Calculated properties

* spinel Rh2CuS4: r2SCAN+rVV10 average volume per atom 16.6 Å^3/atom; vs observed: volume = 16.76 Å³/atom (diffraction)
* EuK2GeSe5 in No. 14: PBE+D3 average volume per atom 28.1 Å^3/atom; vs observed: volume = 29.22 Å³/atom (167 K, diffraction)
* diopside (CaMgSi2O6) in C2/c: r2SCAN+D4 average volume per atom 10.9 Å^3/atom; vs observed: volume = 10.98 Å³/atom (diffraction)
* cubic zirconium tungstate in No. 198: r2SCANh average volume per atom 17.6 Å^3/atom; vs observed: volume = 17.44 Å³/atom (diffraction)
* AlB2-type VB2 in P6/mmm: revPBE+D3 average volume per atom 7.5 Å^3/atom; vs observed: volume = 7.82 Å³/atom (diffraction)
* matlockite-type SrClF in P4/nmm: BLYP average volume per atom 21.2 Å^3/atom; vs observed: volume = 19.74 Å³/atom (diffraction)
* cryolite (sodium hexafluoroaluminate): LAK average volume per atom 11.3 Å^3/atom; vs observed: volume = 11.79 Å³/atom (295 K, diffraction)
* Ni4B3 in Pnma: RPBE average volume per atom 8.6 Å^3/atom; vs observed: volume = 8.36 Å³/atom (diffraction)
* braunite Mn7SiO12: RPBE average volume per atom 11.0 Å^3/atom; vs observed: volume = 10.38 Å³/atom (diffraction)
* A15 triniobium aluminide in No. 223: HSEsol average volume per atom 16.9 Å^3/atom
* orthorhombic perovskite sodium magnesium fluoride: LDA average volume per atom 10.6 Å^3/atom; vs observed: volume = 11.16 Å³/atom (75 K, diffraction)
* orthorhombic lanthanum indate: HSE06 average volume per atom 14.0 Å^3/atom; vs observed: volume = 13.97 Å³/atom (295 K, diffraction)
* Na2Ti3O7 in P21/m: optB88-vdW average volume per atom 12.2 Å^3/atom; vs observed: volume = 12.16 Å³/atom (diffraction)
* BaMn2Sb2 in I4/mmm: PBE0 average volume per atom 28.9 Å^3/atom
* Fe3C-type Pd3Si: BLYP average volume per atom 15.8 Å^3/atom
* rocksalt praseodymium arsenide: r2SCANh average volume per atom 28.3 Å^3/atom; vs observed: volume = 26.96 Å³/atom (diffraction)
* FeCaSi2O6 hedenbergite: r2SCAN+U, at 300 K with vibrations average volume per atom 11.5 Å^3/atom; vs observed: volume = 11.23 Å³/atom (100 K, diffraction)
* BaH2 (barium hydride) in No. 62: r2SCANh average volume per atom 18.5 Å^3/atom; vs observed: volume = 18.54 Å³/atom (diffraction)
* Heusler GaTiNi2: LDA average volume per atom 11.9 Å^3/atom; vs observed: volume = 12.71 Å³/atom (diffraction)
* α-Zn3P2 in P42/nmc: AM05 average volume per atom 17.9 Å^3/atom; vs observed: volume = 18.59 Å³/atom (diffraction)
* Tl2O3 (thallium(III) oxide) in No. 206: PBEsol average volume per atom 14.9 Å^3/atom; vs observed: volume = 14.62 Å³/atom (diffraction)
* K3Nb2AsSe11 in Cc: HSE06+D3 average volume per atom 25.8 Å^3/atom; vs observed: volume = 27.76 Å³/atom (diffraction)
* alpha-silver gallium oxide: BEEF-vdW average volume per atom 12.8 Å^3/atom; vs observed: AgGaO2 (Pna21): volume = 13.59 Å³/atom (293 K, diffraction)
* Sm2O3 in C2/m: rVV10 average volume per atom 15.4 Å^3/atom; vs observed: volume = 14.97 Å³/atom (diffraction)
* Bi2Mo2O9 in P21/c: vdW-DF2 average volume per atom 16.1 Å^3/atom; vs observed: volume = 14.81 Å³/atom (diffraction)
* Cr2GeC MAX phase in P63/mmc: r2SCAN+D3 average volume per atom 11.6 Å^3/atom
* B2 IrZr: PET-OMATPES (a learned potential that was trained on r2SCAN), at its own relaxed structure and not DFT's average volume per atom 17.9 Å^3/atom; vs observed: volume = 18.26 Å³/atom (diffraction)
* Ti4Sm2BaO12 in No. 6: PBE average volume per atom 12.5 Å^3/atom
* BGO (bismuth germanate): AM05 average volume per atom 15.5 Å^3/atom; vs observed: volume = 15.34 Å³/atom (diffraction)
* L21 GaMnNi2: LAK average volume per atom 12.8 Å^3/atom
* cotunnite-type thorium disulfide: revTPSS average volume per atom 22.3 Å^3/atom; vs observed: volume = 22.29 Å³/atom (diffraction)
* K2Si4O9 in P63/m: r2SCANh average volume per atom 12.0 Å^3/atom; vs observed: volume = 12.00 Å³/atom (diffraction)